Computed values

| compound | space group | theory | remark | result | lab value |
|---|---|---|---|---|---|
| Pd6GeSi2 | P-62m | SevenNet-0 (machine-learned potential) | doubtful: it relaxed to a cell whose proportions differ from the given one's by over 8% | G_VRH 21.04 GPa; E_VRH 60.42 GPa; C11 192.2 GPa; C12 165.8 GPa; C13 140.9 GPa; C33 162.3 GPa | - |
| ZrPtPdAu | Pmmm | HSE06 | doubtful: it relaxed to a cell whose proportions differ from the given one's by over 8% | density of states within about 0.2 eV of the Fermi energy 0.817 states/eV per atom; average v_F 2.829 10⁵ m/s | - |
| VPtSSe3 | Pm | HSE06+D3(BJ) | - | volume per atom 18.8 Å3/atom | - |
| ordered In0.75Ga0.25N | Cm | PBEsol | - | incompressibility 144 GPa | - |
| Ba3OS2 | P-3m1 | HSE06 | - | volume per atom 28.5 Å3/atom | - |
| Zr4V4SiGe3 | I4mm | r2SCAN+SOC | - | heat of formation -0.77 eV per atom | - |
| InGa4AlP6 | P3m1 | r2SCAN | - | static ε_r 11.3 | - |
| Ga2Al5P4Sb3 | R3m | r2SCAN+rVV10 | - | volume per atom 23.8 Å3/atom | - |
| TiNbSe4 | P2/m | rVV10 | - | density of states within about 0.2 eV of the Fermi energy 0.541 states/eV per atom | - |
| BaMgGa3 | I-4m2 | r2SCAN | - | density of states within about 0.2 eV of the Fermi energy 0.342 states/eV per atom; directionally averaged bare plasma frequency 4.083 eV; ħω_p,ab 4.420 eV; ħω_p,c 3.306 eV; ⟨ρλ⟩ (orientational average) 19.72 10⁻¹⁶ Ω m²; in-plane ρλ product 17.56 10⁻¹⁶ Ω m² | - |
| CoPt3 | C2/m | PET-OMat-S (machine-learned potential) | - | lowest zone-center optical phonon frequency (negative if imaginary) 81.96 1/cm | - |
| KCoS2 | R3m | HSE06 | - | calculated lowest direct bandgap 2.701 eV; hole conductivity effective mass (directional harmonic mean) 0.964 m₀ | - |
| Cs2Mg2SnTe4 | C2/m | HSE06 | - | lowest zone-center optical phonon frequency (negative if imaginary) 17.50 1/cm | - |
| Ga4Al3N7 | R3m | PET-OMat-S (machine-learned potential) | - | G_VRH 153.9 GPa; E_VRH 372.4 GPa; C11 472.2 GPa; C12 108.6 GPa; C13 60.67 GPa; C33 518.9 GPa | - |
| zinc(II) selenide | R3m | PBEsol | - | volume per atom 22.4 Å3/atom | ZnSe (F-43m): volume 22.76 Å³/atom (diffraction) |
| CoPtMn | Imm2 | PET-OMat-S (machine-learned potential) | without LO-TO splitting | highest Γ-point phonon frequency 247 1/cm | - |